SrMg₂Ni in Cmcm
functional: BEEF-vdW
V/N: 25 Å3/atom

LiNaBi2Ti4O12 in Amm2
functional: hybrid DFT (HSE06)
V/N: 13 Å3/atom

silver bismuth sulfide (AgBiS₂) in R3m
functional: r²SCAN+D3(BJ)
V/N: 26 Å3/atom
observed: AgBiS2 (P-3m1): volume 22.79 Å³/atom (diffraction)

HfPt₂NiGe₂ in P4̄m2
functional: DFT-PBEsol
V/N: 16 Å3/atom

ordered Ta₂In₀.₅Ga₀.₅ in C2/m
functional: DFT (r2SCAN)
V/N: 18 Å3/atom

VTa₂NiSi₄ in Pmm2, under 3 GPa pressure
functional: DFT-PBEsol
V/N: 14 Å3/atom

tetradymite-type Sb₂SeTe₂ in R3̄m, -1% (112̄0) biaxial strain
functional: rev-vdW-DF2
V/N: 30 Å3/atom
observed: unstrained Sb2SeTe2 (R-3m): volume 30.32 Å³/atom (302 K, diffraction)

V₃Mo₄ in I4/mmm, +1.5% (110) biaxial strain
functional: DFT (r2SCAN)
V/N: 15 Å3/atom